{"formula": "MAX-phase GaMo₂C", "case": "(0001) plane strained biaxially by -1.2%", "xc": "PET-OMAD-S (machine-learned potential)", "volume [Å³/atom]": 13}
{"formula": "AlInSc₂N₄", "sg": "P3m1, #156", "xc": "PET-OMat-S (machine-learned potential)", "volume [Å³/atom]": 14}
{"formula": "Mg2GeZn2O5", "sg": "R3m", "xc": "PW91", "volume [Å³/atom]": 13}
{"formula": "BiZn₂", "sg": "P6/mmm, #191", "xc": "GGA-PBE", "volume [Å³/atom]": 22}
{"formula": "Nb₃WSe₇Te", "sg": "P3m1, #156", "xc": "GFN1-xTB (tight binding)", "volume [Å³/atom]": 18}
{"formula": "ZnCd₄MgS₆", "sg": "P3m1, #156", "case": "(101̄0) plane strained biaxially by -1.2%", "xc": "PET-MAD-S 1.6 (machine-learned potential)", "volume [Å³/atom]": 24}
{"formula": "ZB gallium arsenide", "case": "under uniaxial strain of +0.8% in the [110] direction", "experiment": "unstrained GaAs (F-43m): volume = 22.59 Å³/atom (diffraction)", "xc": "GGA-PBE", "volume [Å³/atom]": 24}
{"formula": "Hf3Zr3N4O6", "sg": "Cm", "xc": "MACE-MPA-0 (machine-learned potential)", "volume [Å³/atom]": 14}
{"formula": "Ni₃Mn₃GeP₂", "sg": "P6̄, #174", "xc": "SevenNet-l3i5 (machine-learned potential)", "volume [Å³/atom]": 12}
{"formula": "CaVCl5", "sg": "C2/c", "xc": "GGA-PBEsol", "volume [Å³/atom]": 25}
{"formula": "WCs₄SeO₆", "sg": "P3, #143", "xc": "PET-MAD-S 1.6 (machine-learned potential)", "volume [Å³/atom]": 27}
{"formula": "Fe₃Mn", "sg": "Pmm2, #25", "case": "(010) plane strained biaxially by -0.8%", "xc": "GGA-PBEsol", "volume [Å³/atom]": 10}